First-principles data

At the TPSS level, D03 Fe3Ga (space group Fm-3m, #225) (moments aligned ferromagnetically) shows a net spin moment of 1.50 μB per atom.
According to DFT-PBE, SrCO3 (space group Pnma) has an electron effective mass of 0.62 m_e.
At the DFT-PBE level, AlB2-type ZrB2 (space group P6/mmm, #191) shows a calculated density of 6.071 g/cm³, a mean distance to the closest neighbouring atom of 2.070 Å, a cell parameter a of 3.171 Å, a unit-cell edge length c of 3.545 Å and an average distance from the Zr site to its 12 nearest neighbors of 2.548 Å. Experimentally, ZrB2 (P6/mmm) has a density of 6.2 g/cm³ and a = 3.169, c = 3.53 Å.
At the DFT-PBEsol level, CrNbVN3 (space group P-62m) (remark: doubtful: it includes the strain energy of another functional's geometry) shows a ΔHf of -1.05 eV/atom.
At the PET-OMat-S (machine-learned potential) level, PbCdSSe (space group R3m) (at 4 GPa) shows a volume of 23.7 Å³/atom.
At the MACE-MPA-0 (machine-learned potential) level, Cs2ReCl6 (space group Fm-3m) shows a volume of 33.5 Å³/atom. As measured, it has a volume of 29.96 Å³/atom (diffraction).
According to DFT-r2SCAN, InGa2As3 (space group P3m1) has a K0 of 65 GPa.
At the DFT (LDA) level, BaGd (space group Pm-3m, #221) shows a cell parameter a of 4.259 Å, a calculated density of 6.333 g/cm³, a mean distance to the closest neighbouring atom of 3.688 Å, a shortest Gd–neighbor distance in the first coordination shell of 3.688 Å and a maximum first-shell bond length around gadolinium of 3.688 Å.
According to revPBE, Li4NiPdAs4 (space group C2/m, #12) (remark: doubtful: it includes the strain energy of another functional's geometry) has a ΔHf of -0.46 eV/atom.
At the DFT-PBEsol level, Ga2AlN3 (space group P3m1, #156) (+0.8% [0001] uniaxial strain) shows an average lateral strain of -0.134 %.
At the PET-OMAD-S+D3(BJ) (machine-learned potential) level, ordered Sn0.5Si0.5C (space group P63mc, #186) (-1.6% equibiaxial strain in (0001)) shows a total energy per atom referenced to zero strain of 8.143 meV per atom and an average in-plane stress (tensile positive) of -6.582 GPa.
According to PBE0, ScInGa2O6 (space group R3) (+1.5% biaxial strain in the (0001) plane) has a calculated minimum direct energy gap of 5.062 eV.
At the DFT-PBEsol level, orthorhombic SrZrO3 (space group Pnma, #62) shows a Voigt–Reuss–Hill shear modulus of 87.01 GPa, a Young's modulus E in the Hill approximation of 220.6 GPa, a ν (Hill average) of 0.268, a polycrystalline longitudinal sound velocity of 7.052 km s⁻¹ and a polycrystalline shear wave velocity of 3.973 km s⁻¹. In experiments on it, the Young's modulus is 169.5 GPa (perovskite, ceramic, pressureless sintered, nanoindentation) and the Poisson's ratio is 0.25.
According to PBE+D3(BJ), CdCl2-type CdBr2 (space group R-3m) has a lowest q = 0 optical phonon frequency ν_opt (minus sign if imaginary) of 75.83 cm^-1, a direction-averaged optical dielectric constant of 4.143, an isotropically averaged refractive index n(λ → ∞) of 2.035 and a ne − no of -0.172. In experiments on CdBr2 (R-3m), the refractive index is 2.027 (at 589 nm, middle principal value).
According to HSE06@PBE, ZnTe (-1% equibiaxial strain in (001)) has a calculated electronic band gap of 1.92 eV. When unstrained ZnTe (F-43m) is measured, the band gap is 2.39 eV (2 K).
According to rev-vdW-DF2, Co2Ni3Al5 (space group Cmmm, #65) (remark: doubtful: it includes the strain energy of another functional's geometry) has a ΔHf of -0.64 eV/atom.
According to DFT-PBE, cubic fluorite SnO2 (P = 3 GPa) has a volume of 11.2 Å³/atom. Experiment gives SnO2 (P42/mnm) at ambient pressure a volume of 11.92 Å³/atom (diffraction).
According to MACE-MPA-0 (machine-learned potential), NiSn8Sb (space group C222, #21) has a lowest q = 0 optical phonon frequency ν_opt (minus sign if imaginary) of 29.52 cm^-1.
At the DFT-r2SCAN level, thortveitite-type Mg2As2O7 (space group C2/m) shows an electron effective mass of 0.42 m_e.
At the EAM (force field) level, Al3Ni2 (space group R-3m, #166) (remark: doubtful: it relaxed to a cell whose proportions differ from the given one's by over 8%) shows a volume of 14.4 Å³/atom.
According to DFT (LDA), ordered Ga0.5In0.5As0.5Sb0.5 (space group Pmm2, #25) (remark: without LO-TO splitting) has a highest-frequency Γ mode without LO–TO splitting of 230 cm^-1.
At the DFT-HSE06 level, an isolated sheet of PbO (using the SnO cell parameters) shows a calculated electronic band gap of 4.04 eV.
According to PET-OMat-S (machine-learned potential), BaNCTeCl (space group P21/m, #11) (+1.2% equibiaxial strain in (100)) has a volume of 28.6 Å³/atom.
According to DFT (LDA), In2ScAlO6 (space group Cm, #8) has an electron effective mass of 0.29 m_e.